Simulation summary

With PBEsol0, we obtain for monoclinic Ga7P3AsSb3 [No. 8] a computed widest DOS gap near the Fermi level E_F of 0.645 eV and a computed HOMO-LUMO energy gap ΔE_HL of 0.645 eV.

With hybrid DFT (HSE06), we obtain for nitrogen on the selenium site (site 4 of 5) in a sheet of ordered PtS0.75Se1.25 (doped with 10% nitrogen) a computed widest DOS gap near the Fermi level E_F of 1.240 eV and a computed HOMO-LUMO energy gap ΔE_HL of 0.000 eV.

With sX-LDA, we obtain for a neutral vacancy on the phosphorus sublattice (site 4 of 5) in a sheet of AsP5 (periodic cell with 30 atoms) a computed widest DOS gap near the Fermi level E_F of 0.901 eV, a computed HOMO-LUMO energy gap ΔE_HL of 0.901 eV, a total magnetization of the cell of 1 Bohr magnetons and a max. atomic spin moment m_s of 0.341 Bohr magnetons.

As measured, CuBS2 (I-42d) has a band gap of 3.61 eV (powder, UV-Vis diffuse reflectance). Calculations on chalcopyrite CuBS2 with hybrid DFT (HSE06) yield a computed widest DOS gap near the Fermi level E_F of 2.763 eV and a computed HOMO-LUMO energy gap ΔE_HL of 2.763 eV.

In the lab, CsMnBr3 (P63/mmc) shows an ordered moment of 3.3 μB (for Mn, neutron diffraction). Calculations on CsMnBr3 [P63/mmc] with DD-r²SCANH (remark: not the ground state) yield a computed widest DOS gap near the Fermi level E_F of 5.588 eV, a computed HOMO-LUMO energy gap ΔE_HL of 5.588 eV and a max. atomic spin moment m_s of 4.601 Bohr magnetons.

In experiments on undoped HfS3 (ZrSe3 type, P21/m), the optical gap is 2.8 eV (optical absorption). Calculations on lanthanum on the hafnium site in monoclinic HfS3 [No. 11] (1 out of 8) with HSE06+D3(BJ) yield a computed widest DOS gap near the Fermi level E_F of 1.569 eV, a computed HOMO-LUMO energy gap ΔE_HL of 0.321 eV, a total magnetization of the cell of 1 Bohr magnetons and a max. atomic spin moment m_s of 0.093 Bohr magnetons.

Measurements on undoped Ga2PAs (alloy, F-43m) find a band gap of 2.0 eV (300 K). Calculations on Al substituting for Ga (site 3 of 4) in Ga2PAs [P1] (under +2% of biaxial strain in the (010) plane ({110} on the underlying cubic axes), 1 in 16) with hybrid DFT (HSE06) yield a computed widest DOS gap near the Fermi level E_F of 1.702 eV and a computed HOMO-LUMO energy gap ΔE_HL of 1.702 eV.

Calculations on a neutral magnesium self-interstitial in orthorhombic Mg2OS [No. 59] (periodic cell with 32 atoms) with DFT (LDA) yield a computed widest DOS gap near the Fermi level E_F of 2.726 eV and a computed HOMO-LUMO energy gap ΔE_HL of 0.000 eV.

With DFT (r2SCAN), we obtain for neutral hydrogen at an interstitial site in trigonal RbLiSnF6 [No. 149] (periodic cell with 27 atoms) a computed widest DOS gap near the Fermi level E_F of 3.388 eV and a computed HOMO-LUMO energy gap ΔE_HL of 1.377 eV.

Experimentally, ZnTiO3 (R-3) has a band gap of 3.1 eV. With DD-RSH-CAM, we obtain for ilmenite-type ZnTiO3 [No. 148] a computed widest DOS gap near the Fermi level E_F of 6.192 eV and a computed HOMO-LUMO energy gap ΔE_HL of 6.192 eV.

With DFT (r2SCAN), we obtain for orthorhombic In5GaP4Sb2 [No. 21] a computed widest DOS gap near the Fermi level E_F of 0.383 eV and a computed HOMO-LUMO energy gap ΔE_HL of 0.383 eV.

Calculations on Zn4SSe2Te [Amm2] with hybrid DFT (HSE06) yield a computed widest DOS gap near the Fermi level E_F of 1.625 eV and a computed HOMO-LUMO energy gap ΔE_HL of 1.625 eV.

Calculations on monoclinic TiSnPtS6 [No. 8] with HISS yield a computed widest DOS gap near the Fermi level E_F of 2.103 eV and a computed HOMO-LUMO energy gap ΔE_HL of 2.103 eV.

Calculations on monoclinic Bi2S3O12 [No. 15] with TASK yield a computed widest DOS gap near the Fermi level E_F of 6.122 eV and a computed HOMO-LUMO energy gap ΔE_HL of 6.122 eV.

When undoped Ba2CdTeO6 (I4/m) is measured, the band gap is 3.3 eV (powder, diffuse reflectance). Calculations on a neutral cadmium antisite on the barium site in double perovskite Ba2CdTeO6 (periodic cell with 30 atoms) with hybrid DFT (HSE06) (remark: doubtful: the cell's symmetry or starting geometry may have kept it from a lower structure) yield a computed widest DOS gap near the Fermi level E_F of 2.499 eV and a computed HOMO-LUMO energy gap ΔE_HL of 2.499 eV.

Calculations on a neutral magnesium antisite on the zinc site (site 1 of 2) in monoclinic MgZn3Si2O8 [No. 5] (periodic cell with 28 atoms) with hybrid DFT (HSE06) yield a computed widest DOS gap near the Fermi level E_F of 5.169 eV and a computed HOMO-LUMO energy gap ΔE_HL of 5.169 eV.